Calculated properties

orthorhombic ordered Sr0.5Ca0.5GeO3 (Pmma), 2 + 2 superlattice by HSE06 => volume 11 A^3/atom
Ga2VPO8 (P-4), 1 + 1 superlattice by DSH => calculated band-gap energy 8.2 eV
tetragonal YCoFeSi2 (I-4m2) by HSE06 => calculated band-gap energy 0.0 eV
orthorhombic LuGe (Cmcm) by WC (remark: doubtful: it includes the strain energy of another functional's geometry) => formation enthalpy -0.9 eV per atom
tetragonal MnRu2Sb (P4/mmm) by r2SCAN => density of electronic states g(E) within roughly 0.4 eV on either side of the Fermi level 0.504 states/eV per atom, spin polarization near the Fermi level 75.83 %, highest spin magnetic moment among all atomic sites 3.725 μB; vs measured: MnRu2Sb (Fm-3m): ordered moment = 4.4 μB (for Mn, neutron diffraction)
Hf3Zr3PtPd (R3), 1 + 1 superlattice by PET-OMat-S (machine-learned potential) => volume 20 A^3/atom
cubic Cu3Li (Pm-3m) by r2SCAN => lattice parameter along the a axis 3.592 Å, ρ 7.077 g cm⁻³, ⟨d_NN⟩ 2.540 Å, avg. distance from Cu to its 12 NNs 2.540 Å
LaCdSi (I41md) by r2SCAN => formation enthalpy -0.6 eV per atom
orthorhombic YSeS (Pmmm), 1 + 1 superlattice by r2SCAN => directionally averaged hole effective mass (harmonic mean) 0.452 m₀, median optical transition energy 5.435 eV
tetragonal Sr4CuAuBi2 (P4/nmm), 2 + 2 superlattice by HSE06 => ρ 6.723 g cm⁻³, ⟨d_NN⟩ 3.451 Å, lattice parameter along the a axis 5.640 Å, lattice parameter c 15.98 Å, avg. distance from Au to its 8 NNs 3.455 Å, avg. distance from Cu to its 8 NNs 3.456 Å
ZrTaV4 (F-43m), 1 + 1 superlattice by PBEsol => polycrystalline shear wave velocity 1.383 km s⁻¹, θ_D^el 189.4 K
hexagonal Ti4ZnGaN2 (P-6m2), 1 + 1 superlattice by r2SCAN => volume 13 A^3/atom
tetragonal Fe3Pd2Pt2Ni (I4mm), 1 + 1 superlattice by mBEEF => density of electronic states g(E) within roughly 0.4 eV on either side of the Fermi level 0.621 states/eV per atom, spin polarization near the Fermi level -54.21 %, highest spin magnetic moment among all atomic sites 3.398 μB
monoclinic LaGaTeSe (Pm), 4 + 4 superlattice by r2SCAN => median optical transition energy 3.667 eV
rhombohedral CsBrCl2 (R-3m) by HSE06 => volume 35 A^3/atom
monoclinic Na2RhSbSe4 (P21/m), 2 + 2 superlattice by PET-OMat-S (machine-learned potential) => incompressibility 38 GPa
tetragonal TaRh (P4/mmm) by PBEsol => incompressibility 263 GPa
MgNbFeCo (P4/nmm), 1 + 1 superlattice by r2SCAN => volume 13 A^3/atom
tetragonal Co3Ni (P4/mmm) by PBEsol => calculated band-gap energy 0.0 eV
PbAt2, 2D form, two layers, turned 180°, At over a deeper At by rev-vdW-DF2 => VBM depth below vacuum 5.9 eV
rhombohedral ordered Ba0.5Sr0.5PbBr (R3m), 1 + 1 superlattice by AM05 (remark: doubtful: it includes the strain energy of another functional's geometry) => formation enthalpy -1.3 eV per atom
HfFeAg4 (F-43m) by MGGAC => total magnetic moment per atom 0.3 μB per atom
Ir2Rh4Al3Ga3 (Pmmm), 1 + 1 superlattice by r2SCAN-L (remark: doubtful: it includes the strain energy of another functional's geometry) => formation enthalpy -0.8 eV per atom
orthorhombic Ag2PbS3 (Cmc21) by PBEsol => lattice parameter along the a axis 12.36 Å, cell parameter along the b axis 7.078 Å, lattice parameter c 6.728 Å, ρ 5.857 g cm⁻³, ⟨d_NN⟩ 2.486 Å, avg. distance from S to its 4 NNs 2.517 Å